Calculated properties

Crystal; Symmetry; Case; experiment; Functional; Average volume per atom [Å^3/atom]
InGa3O6; P-3m1; -; -; DFT-r2SCAN; 10.8
Sr3MnO4; Pmn21; -; -; DFT-r2SCAN; 16.0
FeCoAl4; P4/mmm; spin-restricted; -; DFT-r2SCAN; 12.5
Ta2SiO7; C2; -; -; r2SCAN+rVV10; 12.0
BiMg2Se3F; P2/c; spin-restricted; -; r2SCAN+rVV10; 21.5
PtTe; P42/mmc; -; PtTe (P63/mmc): volume = 19.93 Å³/atom (diffraction); DFT-r2SCAN; 26.6
GaTiO3; Pnnm; -; -; r2SCAN+U; 12.2
YMo5; P21/m; -; -; DFT-r2SCAN; 18.1